formula  space group  case  functional  atomic volume [Å³/atom]  lab value
ordered Si₀.₅Ge₀.₂₅Sn₀.₂₅  P3m1  under uniaxial strain of +1% in the [0001] direction  GFN1-xTB (tight binding)  25.0  -
IrPtNi₂Si₄  Pm  (100) biaxial strain, ε = +2.4%  MACE-MPA-0 (machine-learned potential)  14.0  -
Pb₅Ge₁₁  P3m1  (0001) biaxial strain, ε = +2%  DFT-r2SCAN  29.2  -
ordered In₀.₈Al₀.₂P  R3m  -  DFT-PBEsol  24.3  -
HfTe₂  P3̄m1  -  optB88-vdW  31.8  -
bct Sn  I4/mmm  -  DFT-r2SCAN  26.9  volume 29.51 Å³/atom (diffraction)
ordered PbS₀.₇₅Se₀.₂₅  R3̄m  -  DFT-PBEsol  26.2  -
ordered WS₀.₅SeTe₀.₅  P3m1  ordering with P3m1 symmetry, 22% of pairs unlike  rev-vdW-DF2  21.0  -